Computed values

1. MgNi2Al [P4/mmm], +2.25% uniaxial strain along [110]: mBEEF density of states within about 0.2 eV of the Fermi level 0.525 states/eV per atom, mean Fermi velocity 5.092 10⁵ m/s, energy relative to the unstrained cell 4.128 meV/atom, uniaxial stress, positive in tension 4.507 GPa
2. rhombohedral Nb₄N₃ [R-3m]: rev-vdW-DF2 density of states within about 0.2 eV of the Fermi level 0.466 states/eV per atom
3. MgHf3N4 [Pm-3m], +2.4% shear strain between [001] and [110]: DFT-LDA density of states within about 0.2 eV of the Fermi level 0.147 states/eV per atom, energy relative to the unstrained cell 3.413 meV/atom, shear stress 4.223 GPa
4. Ti6GaSi [Pm-3]: DFT-LDA density of states within about 0.2 eV of the Fermi level 1.347 states/eV per atom
5. 3R-TaS₂, (0001)-plane biaxial strain: +2%, cell clamped out of plane: HSEsol density of states within about 0.2 eV of the Fermi level 0.654 states/eV per atom, mean Fermi velocity 3.130 10⁵ m/s
6. L10 FePt [P4/mmm], +1% uniaxial strain along [100]: HSE density of states within about 0.2 eV of the Fermi level 0.420 states/eV per atom, spin polarisation near the Fermi level -50.11 %, largest spin moment on one atom 3.504 μB, energy relative to the unstrained cell 1.077 meV/atom, uniaxial stress, positive in tension 2.118 GPa; vs measured: FePt (P4/mmm): ordered moment 2.8 μB (for Fe, by neutron diffraction, on a bulk sample)
7. rhombohedral Zr₂VAl₃ [R-3m]: WC density of states within about 0.2 eV of the Fermi level 1.016 states/eV per atom, spin polarisation near the Fermi level -2.43 %, largest spin moment on one atom 0.170 μB
8. trigonal Y₂Pt₃RhAl₂ [P3m1]: r²SCAN+rVV10 density of states within about 0.2 eV of the Fermi level 0.458 states/eV per atom
9. tetragonal SrCuAsF [P4/nmm], +2.25% shear, axes [100] and [001]: HSEsol density of states within about 0.2 eV of the Fermi level 0.286 states/eV per atom, energy relative to the unstrained cell 1.161 meV/atom, shear stress 0.957 GPa
10. tetragonal Ni₅SbTe₂ [I4/mmm]: rVV10+SOC density of states within about 0.2 eV of the Fermi level 0.782 states/eV per atom
11. Ca2BiSb2 [Immm], -1.2% biaxial strain in the (100) plane: rev-vdW-DF2 density of states within about 0.2 eV of the Fermi level 0.428 states/eV per atom, energy relative to the unstrained cell 1.660 meV/atom, mean in-plane stress, positive in tension -0.736 GPa
12. D022 TaPd3 [I4/mmm]: WC density of states within about 0.2 eV of the Fermi level 0.364 states/eV per atom, mean Fermi velocity 5.234 10⁵ m/s
13. rhombohedral In₂Al₂PBi₃ [R3m]: GAM density of states within about 0.2 eV of the Fermi level 0.149 states/eV per atom
14. Hf2Ti2P [P-3m1]: GGA-PBEsol (remark: doubtful: the average over energy may be far from the value at the Fermi level itself, and can even change the other way) density of states within about 0.2 eV of the Fermi level 1.009 states/eV per atom
15. cubic Ni₃Zn [Pm-3m]: DFT-LDA density of states within about 0.2 eV of the Fermi level 1.176 states/eV per atom, mean Fermi velocity 2.252 10⁵ m/s, spin polarisation near the Fermi level -32.40 %, largest spin moment on one atom 0.404 μB
16. rhombohedral Pd [R-3m]: GGA-PBEsol density of states within about 0.2 eV of the Fermi level 2.305 states/eV per atom, mean Fermi velocity 2.305 10⁵ m/s, shear modulus (Hill average) 43.47 GPa, Young's modulus (Hill average) 121.8 GPa, energy relative to the fcc structure 26.37 meV/atom, Poisson's ratio (Hill average) 0.401; vs measured: Pd (Fm-3m): Young's modulus 121 GPa, Poisson's ratio 0.3893 (298 K, quasi-isotropic); Pd (cubic, Fm-3m): shear modulus 46.15 GPa (298 K)
17. tetragonal TiCuAl₂ [P4/mmm]: r²SCAN density of states within about 0.2 eV of the Fermi level 0.438 states/eV per atom, mean Fermi velocity 4.874 10⁵ m/s
18. CuPd2Sn [Fm-3m], on the lattice of HfPd2Sn: HSE density of states within about 0.2 eV of the Fermi level 0.342 states/eV per atom, mean Fermi velocity 10.58 10⁵ m/s
19. tetragonal Sr₂CuZnO₄ [P4/mmm], -1% biaxial strain parallel to (001): DFT-LDA density of states within about 0.2 eV of the Fermi level 0.083 states/eV per atom
20. orthorhombic TaNi₂Cu [Pmmm]: HSE density of states within about 0.2 eV of the Fermi level 0.540 states/eV per atom, mean Fermi velocity 4.781 10⁵ m/s, shear modulus (Hill average) 52.26 GPa, Young's modulus (Hill average) 144.0 GPa, Poisson's ratio (Hill average) 0.377, longitudinal speed of sound in a polycrystal 4.717 km/s
21. ZrNbVW [F-43m]: mBEEF density of states within about 0.2 eV of the Fermi level 1.435 states/eV per atom, mean Fermi velocity 4.303 10⁵ m/s
22. tetragonal Au₂In [I4/mmm]: DFT-LDA density of states within about 0.2 eV of the Fermi level 0.314 states/eV per atom, mean Fermi velocity 11.11 10⁵ m/s
23. orthorhombic ZrGe [Cmcm]: TM density of states within about 0.2 eV of the Fermi level 0.303 states/eV per atom, mean Fermi velocity 4.534 10⁵ m/s
24. rhombohedral MgFeF₆ [R-3], +0.8% biaxial strain parallel to (0001): r²SCAN+rVV10 density of states within about 0.2 eV of the Fermi level 0.631 states/eV per atom, spin polarisation near the Fermi level 100 %, largest spin moment on one atom 3.388 μB, energy relative to the unstrained cell 0.116 meV/atom, mean in-plane stress, positive in tension 0.311 GPa
25. orthorhombic ScRhPtPd [Pmmm]: HSE density of states within about 0.2 eV of the Fermi level 0.761 states/eV per atom, mean Fermi velocity 4.602 10⁵ m/s, shear modulus (Hill average) 85.16 GPa, Young's modulus (Hill average) 222.5 GPa, Poisson's ratio (Hill average) 0.306, longitudinal speed of sound in a polycrystal 5.004 km/s
26. cubic PtAg₃ [Pm-3m], uniaxial [111] strain of +2%: AM05 density of states within about 0.2 eV of the Fermi level 0.317 states/eV per atom, mean Fermi velocity 8.703 10⁵ m/s, energy relative to the unstrained cell 2.870 meV/atom, uniaxial stress, positive in tension 3.162 GPa
27. hexagonal TiNbGeC [P6₃mc]: SG4 density of states within about 0.2 eV of the Fermi level 0.488 states/eV per atom
28. tetragonal SrCuNiP₂ [I-4m2]: HSE density of states within about 0.2 eV of the Fermi level 0.223 states/eV per atom, shear modulus (Hill average) 73.51 GPa, Young's modulus (Hill average) 179.0 GPa, elastic constant C11 189.4 GPa, elastic constant C12 61.90 GPa, elastic constant C13 62.55 GPa
29. WC-type ZrSe: r²SCAN+SOC density of states within about 0.2 eV of the Fermi level 0.092 states/eV per atom
30. orthorhombic TiTaN₂ [Pmmn]: GGA-PBEsol density of states within about 0.2 eV of the Fermi level 0.386 states/eV per atom, shear modulus (Hill average) 179.0 GPa, Young's modulus (Hill average) 452.7 GPa, Poisson's ratio (Hill average) 0.265, longitudinal speed of sound in a polycrystal 7.202 km/s, transverse speed of sound in a polycrystal 4.073 km/s
31. GeSn9 [R3m], -1.5% biaxial strain in the (0001) plane: SCAN density of states within about 0.2 eV of the Fermi level 0.079 states/eV per atom
32. hexagonal Ti₃Ir₂NiAl₃ [P-62m], (0001)-plane biaxial strain: +4.5%, cell clamped out of plane: r²SCAN+rVV10 density of states within about 0.2 eV of the Fermi level 0.319 states/eV per atom, energy relative to the unstrained cell 75.10 meV/atom, mean in-plane stress, positive in tension 16.39 GPa